* NiAs-type IrSn, at 6 GPa: GAM (remark: without LO-TO splitting) highest zone-center phonon frequency 175 cm⁻¹
* Al₂O₃ (R3m): r²SCAN (remark: without LO-TO splitting) highest zone-center phonon frequency 876 cm⁻¹ [expt.: Al2O3 (corundum, R-3c): highest zone-centre phonon = 751 cm⁻¹ (ceramic, Raman backscattering)]
* Ti3AlC (Pm-3m): HSEsol (remark: without LO-TO splitting) highest zone-center phonon frequency 737 cm⁻¹
* HfZrNiS₄ (Cm): GGA-PBEsol (remark: without LO-TO splitting) highest zone-center phonon frequency 388 cm⁻¹
* RbCoF₆ (R-3m): PET-OMat-S (machine-learned potential) (remark: without LO-TO splitting) highest zone-center phonon frequency 568 cm⁻¹
* ordered Rb₀.₅K₂.₅P (P3m1): Hartree-Fock (remark: without LO-TO splitting) highest zone-center phonon frequency 182 cm⁻¹
* InAl2GaAs2Sb2 (Pm), +0.75% biaxial strain in the (010) plane: GGA-PBEsol (remark: without LO-TO splitting) highest zone-center phonon frequency 344 cm⁻¹
* TiMo₂Ru (F-43m), at 9 GPa: HSE (remark: without LO-TO splitting) highest zone-center phonon frequency 276 cm⁻¹
* Hg₆ZnS₂Se₅ (R3m), sheared by +2.25% between the [0001] and [1-100] axes: PET-MAD-S 1.6 (machine-learned potential) (remark: without LO-TO splitting) highest zone-center phonon frequency 253 cm⁻¹
* cubic diamond (C), sheared by +4.5% between the [110] and [001] axes: GGA-PBEsol (remark: without LO-TO splitting) highest zone-center phonon frequency 1364 cm⁻¹ [expt.: unstrained C (diamond, Fd-3m): highest zone-centre phonon = 1332 cm⁻¹ (single crystal, Raman)]
* WC-type MoN (P-6m2): DFT-LDA (remark: without LO-TO splitting) highest zone-center phonon frequency 524 cm⁻¹
* La₃As₂Bi (P-3m1): HSE (remark: without LO-TO splitting) highest zone-center phonon frequency 176 cm⁻¹
* MgCdZn₃S₅ (R3m), uniaxial strain ε = -2% along [1-100]: GGA-PBEsol (remark: without LO-TO splitting) highest zone-center phonon frequency 392 cm⁻¹
* Ba4Se2BrCl3 (Cm), on the lattice of Sr4Se2BrCl3: GGA-PBEsol (remark: without LO-TO splitting) highest zone-center phonon frequency 217 cm⁻¹
* Sc₂Se (I4/mmm): HISS (remark: without LO-TO splitting) highest zone-center phonon frequency 329 cm⁻¹
* cristobalite-type AlPO4 (I-4), +0.75% uniaxial strain along [100]: r²SCAN (remark: without LO-TO splitting) highest zone-center phonon frequency 1127 cm⁻¹
* V₃Cr₂W₇ (Immm), +2.4% (100) biaxial strain: r²SCAN (remark: without LO-TO splitting) highest zone-center phonon frequency 308 cm⁻¹
* Cs₂AuCuSe₂ (C2/m): r2SCAN+D3(BJ)-ATM (remark: without LO-TO splitting) highest zone-center phonon frequency 310 cm⁻¹
* SrAl₂GaGe (Imm2): GGA-PBEsol (remark: without LO-TO splitting) highest zone-center phonon frequency 326 cm⁻¹
* Ga₃BP₄ (Pmm2): GGA-PBEsol (remark: without LO-TO splitting) highest zone-center phonon frequency 657 cm⁻¹
* Cs₃AuBr₂ (I4/mmm): GGA-PBEsol (remark: without LO-TO splitting) highest zone-center phonon frequency 75 cm⁻¹
* Nb4Se3S (P-6m2), at 10 GPa: PET-OMat-S (machine-learned potential) (remark: without LO-TO splitting) highest zone-center phonon frequency 355 cm⁻¹
* TiPd₇ (Fm-3m), (001) in-plane biaxial strain of +3%, no out-of-plane cell relaxation: GGA-PBEsol (remark: without LO-TO splitting) highest zone-center phonon frequency 210 cm⁻¹
* Sr₄Ga₂Al (R-3m): GGA-PBEsol (remark: without LO-TO splitting) highest zone-center phonon frequency 183 cm⁻¹
* C40 MoSi₂: PET-OMat-S+D3(BJ) (machine-learned potential) (remark: without LO-TO splitting) highest zone-center phonon frequency 433 cm⁻¹ [expt.: MoSi2 (I4/mmm): highest zone-centre phonon = 440 cm⁻¹ (Raman scattering)]
* Bi₄S₄I₃Cl (Cm), at the lattice parameters of Bi₄Se₄I₃Cl: r2SCAN+D3(BJ) (remark: without LO-TO splitting) highest zone-center phonon frequency 240 cm⁻¹
* BaScPdCd (R3m): HSE (remark: without LO-TO splitting) highest zone-center phonon frequency 213 cm⁻¹
* Hg₂Zn₃S₂Te₃ (R3m), sheared by +1.5% between the [1-100] and [11-20] axes: PET-OMAD-S (machine-learned potential) (remark: without LO-TO splitting) highest zone-center phonon frequency 306 cm⁻¹
* Rh₂ZnSi₂ (P4/mbm): GGA-PBEsol (remark: without LO-TO splitting) highest zone-center phonon frequency 442 cm⁻¹
* LaTaO₄ (I4₁/a): r²SCAN (remark: without LO-TO splitting) highest zone-center phonon frequency 826 cm⁻¹ [expt.: LaTaO4 (P21/c): highest zone-centre phonon = 832 cm⁻¹ (polycrystal, 97.5% dense, infrared reflectivity fit)]
* SrHOI (P6₃mc): GGA-PBEsol (remark: without LO-TO splitting) highest zone-center phonon frequency 3561 cm⁻¹
* CaMnS₂O₈ (C2/m): r²SCAN (remark: without LO-TO splitting) highest zone-center phonon frequency 1239 cm⁻¹